Computed values

Within r²SCAN, Hf4CN2S2 (R-3m) is found to have an atomic volume of 14.6 A^3/atom.
Within r²SCAN, Ba3Rh4Pb4 (I-43m) is found to have an atomic volume of 26.9 A^3/atom.
Within r²SCAN, spinel ZnGa2O4 (Fd-3m) is found to have an atomic volume of 10.3 A^3/atom.
Within r²SCAN+rVV10, Sc2HfSe4 (Cmmm, no. 65) is found to have an atomic volume of 22.1 A^3/atom.
Within r²SCAN+rVV10, Li2Ba4Cd3P6 (Cmcm, no. 63) is found to have an atomic volume of 24.8 A^3/atom.
As measured, BaBe2Si2O7 (Pmn21) has a volume of 11.16 Å³/atom (293 K, diffraction). Within r²SCAN, clinobarylite (BaBe2Si2O7) is found to have an atomic volume of 11.2 A^3/atom.
Within r²SCAN, Li3NbS4 (I-42m) is found to have an atomic volume of 21.8 A^3/atom.
MgNiZnSi (P6_3mc, no. 186) was studied in r²SCAN, where its atomic volume equals 14.1 A^3/atom.
Within GGA-PBEsol, LiSbS2 (I4_1/amd, no. 141) is found to have an atomic volume of 19.7 A^3/atom.
Within HSE06, CsCl2F7 (C2/m, no. 12) is found to have an atomic volume of 24.0 A^3/atom.
TlBiF4 (P2_1/m, no. 11) was studied in rev-vdW-DF2, where its atomic volume equals 18.5 A^3/atom.
Within r²SCAN, LiMg2Pt2P2 (P-4m2, no. 115) is found to have an atomic volume of 15.4 A^3/atom.